DFT results

PET-MAD-S 1.6 (machine-learned potential) run on Y₂CuGa₈ (P4/mmm), +1% uniaxial strain along [100] finished: V/N = 18.5 Å3/atom
GGA-PBE run on aluminum nitride (F-43m), +2.4% uniaxial strain along [111] finished: V/N = 10.9 Å3/atom [experiment: unstrained AlN (P63mc): volume = 10.43 Å³/atom (diffraction)]
DFT-LDA run on Pb₃Ge₈C (Pm) finished: V/N = 23.7 Å3/atom
SCAN run on Y₂SSe₂ (P-6m2), -1% biaxial strain in the (0001) plane finished: V/N = 29.1 Å3/atom
PW91 run on cubic perovskite lead hafnate finished: V/N = 14.4 Å3/atom [experiment: PbHfO3 (Pbam): volume = 14.12 Å³/atom (diffraction)]
GGA-PBE run on PbSnSSe (R3m) finished: V/N = 27.3 Å3/atom
MACE-MPA-0+D3(BJ) (machine-learned potential) run on Ba₂OBr₂ (Cmmm) finished: V/N = 30.7 Å3/atom
WC run on HgBe₂SeTe₂ (I-4m2) finished: V/N = 23.6 Å3/atom